MgCePN (R-3m, no. 166) | DFT-HSE06 | calculated min. direct gap 1.75 eV
lead bromide (PbBr2) (Pbcn, no. 60) | HSEsol | calculated min. direct gap 3.22 eV | density ρ 5.58 g cm⁻³ [measured: PbBr2 (Pnma): optical gap = 3.97 eV (8 K, polarized reflectance), density = 6.667 g/cm³]
Lu2W3O12 (P-4m2) | DFT-PBE | calculated min. direct gap 3.70 eV
Pb3K5As3 (Pnma, no. 62) | DFT-HSE06 | calculated min. direct gap 1.25 eV
Mn2CsAsTe (I4mm, no. 107) | r²SCAN+rVV10 | calculated min. direct gap 1.18 eV
IrZnLi4O6 (C2, no. 5) | DFT-r2SCAN | calculated min. direct gap 0.70 eV
Sc3PS2Br2 (Immm, no. 71) | DFT-HSE06 | calculated min. direct gap 1.59 eV
GeI2 (P63mc) | DFT-HSE06 | calculated min. direct gap 2.62 eV [measured: GeI2 (P-3m1): band gap = 2.59 eV (optical measurement)]